{"compound": "monoclinic ordered AgIn0.5Ga0.5SeTe", "space_group": "C2", "method": "DFT-HSE06", "lattice constant a [Å]": 8.887, "b [Å]": 11.95, "c-axis length [Å]": 6.214, "ρ [g/cm3]": 5.715, "average nearest-neighbour interatomic distance [Å]": 2.579, "angle between the a and c axes of the conventional cell [degrees]": 134.3}
{"compound": "monoclinic ordered Cd0.875Zn0.125Se0.125Te0.875", "space_group": "Cm", "method": "DFT-r2SCAN", "lattice constant a [Å]": 7.895, "b [Å]": 4.558, "c-axis length [Å]": 29.96}
{"compound": "kesterite Cu2ZnSnSe4", "space_group": "I-4", "system": "aluminum on the copper site (AlCu) (site 1 of 2), substituted fraction x = 1/8", "method": "DFT-r2SCAN", "lattice constant a [Å]": 5.749, "c-axis length [Å]": 11.45, "average distance from the impurity site to the 4 nearest atoms [Å]": 2.428, "relative variation of the volume per atom [%]": 2.331}
{"compound": "monoclinic In5AlP3Sb3", "space_group": "Cm", "system": "tin on the antimony site (SnSb) (next to 4 In), substituted fraction x = 1/9", "method": "DFT-r2SCAN", "lattice constant a [Å]": 14.48, "b [Å]": 4.298, "c-axis length [Å]": 12.47, "average distance from the impurity site to the 4 nearest atoms [Å]": 2.754, "relative variation of the volume per atom [%]": -0.056}
{"compound": "monoclinic TlNbOBr4", "space_group": "C2", "experiment": "a = 13.049, b = 4.027, c = 7.706 Å (crystal structure determination, on the paper's own axes)", "method": "rev-vdW-DF2", "lattice constant a [Å]": 13.11, "b [Å]": 3.963, "c-axis length [Å]": 7.694, "ρ [g/cm3]": 5.519, "average nearest-neighbour interatomic distance [Å]": 2.454, "average nearest-neighbor distance for niobium atoms [Å]": 1.792}
{"compound": "Mg2NiAl3", "space_group": "P63/mmc", "system": "Ca substituting for Mg, 8.33% Ca", "method": "DFT-r2SCAN", "lattice constant a [Å]": 5.273, "c-axis length [Å]": 8.182, "average distance from the impurity site to the 16 nearest atoms [Å]": 3.115, "relative variation of the volume per atom [%]": 1.710}
{"compound": "CdAs2", "space_group": "I4122", "system": "Cl substituting for As, 1 in 16", "method": "DFT-r2SCAN", "lattice constant a [Å]": 7.986, "c-axis length [Å]": 4.709, "average distance from the impurity site to the 4 nearest atoms [Å]": 3.054, "relative variation of the volume per atom [%]": -1.612}
{"compound": "rhombohedral RhNiSi4", "space_group": "R-3m", "method": "DFT-r2SCAN", "lattice constant a [Å]": 3.887, "c-axis length [Å]": 19.23, "ρ [g/cm3]": 5.424, "average nearest-neighbour interatomic distance [Å]": 2.357, "minimum nearest-neighbour distance [Å]": 2.329}
{"compound": "monoclinic Sr6ZnIn", "space_group": "C2/m", "system": "yttrium on the strontium site (YSr) (12-fold site), substituted fraction x = 1/24", "method": "DFT-PBEsol", "lattice constant a [Å]": 7.985, "b [Å]": 7.989, "c-axis length [Å]": 10.84, "average distance from the impurity site to the 12 nearest atoms [Å]": 4.078, "relative variation of the volume per atom [%]": -1.830}
{"compound": "scheelite-type HfGeO4", "system": "strontium on the hafnium site (SrHf), substituted fraction x = 1/4", "method": "DFT-r2SCAN", "lattice constant a [Å]": 4.921, "c-axis length [Å]": 10.87, "average distance from the impurity site to the 8 nearest atoms [Å]": 2.452, "relative variation of the volume per atom [%]": 6.155}
{"compound": "LiBa5Nb4O15", "space_group": "R-3m", "system": "W substituting for Nb (3-fold site), 1 in 4", "method": "DFT-r2SCAN", "lattice constant a [Å]": 5.786, "c-axis length [Å]": 35.59, "average distance from the impurity site to the 3 nearest atoms [Å]": 1.873, "relative variation of the volume per atom [%]": -1.063}
{"compound": "tetragonal SrCuSi3", "space_group": "I4mm", "system": "germanium on the silicon site (GeSi) (5-fold site), substituted fraction x = 1/27", "method": "DFT-r2SCAN", "lattice constant a [Å]": 4.270, "c-axis length [Å]": 9.870, "average distance from the impurity site to the 5 nearest atoms [Å]": 2.575, "relative variation of the volume per atom [%]": 0.460}
{"compound": "monoclinic La2NiGeO6", "space_group": "C2/m", "method": "DFT-r2SCAN", "remark": "not the ground state", "lattice constant a [Å]": 9.496, "b [Å]": 5.462, "c-axis length [Å]": 5.546}
{"compound": "MgMnBi2S4Cl2", "space_group": "C2/m", "method": "DFT-HSE06", "remark": "not the ground state", "lattice constant a [Å]": 12.61, "b [Å]": 3.860, "c-axis length [Å]": 9.514}
{"compound": "tetragonal CuHg2BSe4", "space_group": "I-4, no. 82", "system": "Zn substituting for B, substituted fraction x = 1/5", "method": "DFT-r2SCAN", "lattice constant a [Å]": 5.793, "c-axis length [Å]": 10.95, "average distance from the impurity site to the 4 nearest atoms [Å]": 2.414, "relative variation of the volume per atom [%]": 2.328}
{"compound": "tetragonal Cs3CdBr5", "space_group": "I4/mcm", "system": "aluminum on the cadmium site (AlCd), substituted fraction x = 1/4", "method": "DFT-HSE06", "lattice constant a [Å]": 9.731, "c-axis length [Å]": 16.50, "average distance from the impurity site to the 4 nearest atoms [Å]": 2.306, "relative variation of the volume per atom [%]": 1.372}
{"compound": "monoclinic Sc3NiZn2", "space_group": "C2/m", "method": "DFT-r2SCAN", "lattice constant a [Å]": 4.654, "b [Å]": 13.80, "c-axis length [Å]": 3.260}
{"compound": "hexagonal LaCo", "space_group": "P63/mmc", "system": "gold on the cobalt site (AuCo), substituted fraction x = 1/16", "method": "DFT-PBEsol", "remark": "doubtful", "lattice constant a [Å]": 4.659, "c-axis length [Å]": 4.677, "average distance from the impurity site to the 2 nearest atoms [Å]": 2.479, "relative variation of the volume per atom [%]": 2.017}
{"compound": "monoclinic AgAlSe2O8", "space_group": "C2/m", "method": "DFT-r2SCAN", "lattice constant a [Å]": 8.099, "b [Å]": 5.314, "c-axis length [Å]": 7.239}
{"compound": "Ti6CSb", "space_group": "R-3", "system": "Bi substituting for Sb, 1 in 4", "method": "DFT-r2SCAN", "lattice constant a [Å]": 8.024, "c-axis length [Å]": 7.034, "average distance from the impurity site to the 12 nearest atoms [Å]": 2.977, "relative variation of the volume per atom [%]": 0.666}
{"compound": "orthorhombic Ca2SnO4", "space_group": "Pbam", "system": "sodium on the tin site (NaSn), substituted fraction x = 1/4", "method": "DFT-r2SCAN", "lattice constant a [Å]": 5.798, "b [Å]": 9.605, "c-axis length [Å]": 3.325, "average distance from the impurity site to the 6 nearest atoms [Å]": 2.329, "relative variation of the volume per atom [%]": 1.589}
{"compound": "orthorhombic Sc3CoAl5", "space_group": "Amm2", "system": "nickel on the cobalt site (NiCo), substituted fraction x = 1/4", "method": "DFT-r2SCAN", "lattice constant a [Å]": 4.246, "b [Å]": 11.81, "c-axis length [Å]": 6.307, "average distance from the impurity site to the 6 nearest atoms [Å]": 2.431, "relative variation of the volume per atom [%]": 0.027}
{"compound": "trigonal InGa2TeSe2", "space_group": "P3m1", "method": "r²SCAN+D3(BJ)", "lattice constant a [Å]": 3.956, "c-axis length [Å]": 24.89}
{"compound": "orthorhombic CuCrSnSe4", "space_group": "Imma", "experiment": "CuCrSnSe4 (cubic, Fd-3m): density = 6.01 g/cm³ (X-ray density)", "method": "DFT-r2SCAN", "lattice constant a [Å]": 7.540, "b [Å]": 7.667, "c-axis length [Å]": 10.71, "ρ [g/cm3]": 5.905, "average nearest-neighbour interatomic distance [Å]": 2.480, "mean interatomic distance between copper and its 4 nearest neighbouring atoms [Å]": 2.422}